| Compound | Space group | System | Method | Remark | Result | expt. |
|---|---|---|---|---|---|---|
| C6H11I3N2O | P21/c | at 2 GPa | DFT-r2SCAN | - | theoretical band gap 2.26 eV | - |
| orthorhombic Hf₂Ga₃ | Cmcm | +0.75% uniaxial strain along [010] | DFT-PBEsol | - | density of states N(E) averaged over approximately E_F ± 0.2 eV 0.339 states/eV per atom; stress along the uniaxial loading direction (positive for tension) 1.353 GPa | - |
| rhombohedral SrMg₂Nb₂O₈ | R3m | - | DFT-PBEsol | - | electron band mass 0.53 m_0 | - |
| Ta2V3W | R-3m | -1% biaxial strain in the (11-20) plane | DFT-r2SCAN | - | elastic strain energy 3.579 meV per atom; mean in-plane normal stress in the tension-positive convention -3.770 GPa | - |
| tetragonal CePtSi | I4₁md | at 3 GPa | DFT-r2SCAN | - | density of states N(E) averaged over approximately E_F ± 0.2 eV 1.466 states/eV per atom | - |
| tetragonal cesium tellurate (Cs₂TeO₄) | I4/mmm | - | DFT-PBEsol | - | directionally averaged hole effective mass (harmonic mean) 1.615 m_0; G_VRH 30.13 GPa; E_VRH 72.88 GPa; elastic constant C11 150.5 GPa; elastic constant C12 26.14 GPa | - |
| rhombohedral In₂Ga₃N₂Sb₃ | R3m | - | PET-MAD-S 1.6 (machine-learned potential) | - | min. optical phonon freq. at Γ (imag. as negative) 25.34 cm^-1 | - |
| monoclinic RbSeO₂F | P2₁/m | - | DFT-PBEsol | - | mean atomic volume 19.7 Å3/atom | - |
| cubic RuPtP | F4̄3m | +1% biaxial strain in the (110) plane, other dimensions held | LAK | - | density of states N(E) averaged over approximately E_F ± 0.2 eV 0.332 states/eV per atom; avg. Fermi velocity v_F 8.818 10⁵ m/s | - |
| V3ZrS8 | R-3m | - | DFT (LDA) | doubtful: it includes the strain energy of another functional's geometry | heat of formation -1.22 eV atom⁻¹ | - |
| orthorhombic indium vanadate | - | +3% biaxial strain in the (001) plane | DFT-PBEsol | - | mean atomic volume 14.1 Å3/atom | unstrained InVO4 (Cmcm): volume 13.53 Å³/atom (diffraction) |
| tetragonal Ag₂InAsTe₄ | I4̄ | - | SevenNet-0+D3(BJ) (machine-learned potential) | - | mean atomic volume 32.5 Å3/atom | - |